{"compound": "GeSi2C3", "space_group": "P63mc", "system": "-2.4% biaxial strain in the (11-20) plane, other dimensions held", "method": "PBE", "mean distance to the nearest neighbour [Å]": 1.870, "shortest distance from Si to its first shell of neighbours [Å]": 1.848, "longest distance from Si to its first shell of neighbours [Å]": 1.896}
{"compound": "tetragonal MnFe2Ni9 intermetallic", "space_group": "P4/mmm, #123", "system": "-1% biaxial strain in the (001) plane", "method": "WC", "density of states within about 0.4 eV of the Fermi level [states/eV per atom]": 0.790, "spin polarisation near the Fermi level [%]": -34.43, "largest spin moment on one atom [μB]": 3.257}
{"compound": "orthorhombic SiO2", "space_group": "Pna21, #33", "method": "MACE-MPA-0 (machine-learned potential)", "lowest optical phonon at the zone centre (negative if imaginary) [cm⁻¹]": 95.92}
{"compound": "hafnium oxide (HfO2)", "system": "2D sheet", "method": "PBE", "mean in-plane Young's modulus of the sheet [N/m]": 160.3}
{"compound": "Cu3Au-type Ag3Au", "method": "AM05", "remark": "doubtful", "mean Fermi velocity [10⁵ m/s]": 10.75}
{"compound": "scheelite-type NaO4I", "space_group": "I41/a", "method": "PBE", "lowest optical phonon at the zone centre (negative if imaginary) [cm⁻¹]": 83.42, "mean electronic relative permittivity": 3.115, "long-wavelength refractive index (mean over directions)": 1.765, "measured": "refractive index 1.743 (powder, at 589 nm, along c, grain immersion in white light)"}
{"compound": "LiNbO3-type TaLiO3", "system": "-1.2% biaxial strain in the (0001) plane", "method": "PET-OMat-S (machine-learned potential)", "volume [Å³ per atom]": 10.6, "measured": "unstrained TaLiO3 (R3c): volume 10.56 Å³/atom (diffraction)"}
{"compound": "orthorhombic PbSiGe2", "space_group": "Pmm2, #25", "system": "+4.5% uniaxial strain along [100]", "method": "rev-vdW-DF2", "energy relative to the unstrained cell [meV/atom]": 10.93, "uniaxial stress, positive in tension [GPa]": 2.758}
{"compound": "monoclinic AgAuNi4Sn4 intermetallic", "space_group": "Pm, #6", "system": "+2.4% uniaxial strain along [010], other dimensions held", "method": "LDA", "mean distance to the nearest neighbour [Å]": 2.555, "shortest distance from Ni to its first shell of neighbours [Å]": 2.479, "longest distance from Ni to its first shell of neighbours [Å]": 2.822}
{"compound": "cubic InBSH4", "space_group": "F-43m, #216", "method": "PET-MAD-S 1.6 (machine-learned potential)", "remark": "without LO-TO splitting", "top optical phonon [cm⁻¹]": 2360}
{"compound": "rhombohedral magnesium zinc oxide (Mg4ZnO5)", "space_group": "R-3m, #166", "method": "SevenNet-0 (machine-learned potential)", "elastic constant C44 [GPa]": 70.06, "Poisson's ratio (Hill average)": 0.261, "longitudinal speed of sound in a polycrystal [km/s]": 7.774, "transverse speed of sound in a polycrystal [km/s]": 4.422, "elastic Debye temperature [K]": 684.9}
{"compound": "orthorhombic Sn3Ge3Si2", "space_group": "Pmm2, #25", "method": "PBE0", "computed band gap [eV]": 0.00}
{"compound": "trigonal indium gallium phosphide (InGaP2)", "space_group": "P3m1, #156", "method": "r²SCAN", "volume [Å³ per atom]": 22.9}
{"compound": "monoclinic Ni4B3", "system": "-2% biaxial strain in the (100) plane", "method": "vdW-DF-C09", "density of states within about 0.4 eV of the Fermi level [states/eV per atom]": 0.429, "energy relative to the unstrained cell [meV/atom]": 9.045, "mean in-plane stress, positive in tension [GPa]": -8.724}
{"compound": "triclinic Sn2Hf2SeS7", "space_group": "P1, #1", "system": "+1.5% biaxial strain in the (001) plane", "method": "HSE06@PBE", "computed smallest direct gap [eV]": 0.617}
{"compound": "rhombohedral Sb", "space_group": "R-3m, #166", "system": "-0.5% uniaxial strain along [11-20]", "method": "PBE", "energy relative to the unstrained cell [meV/atom]": 0.164, "uniaxial stress, positive in tension [GPa]": -0.307}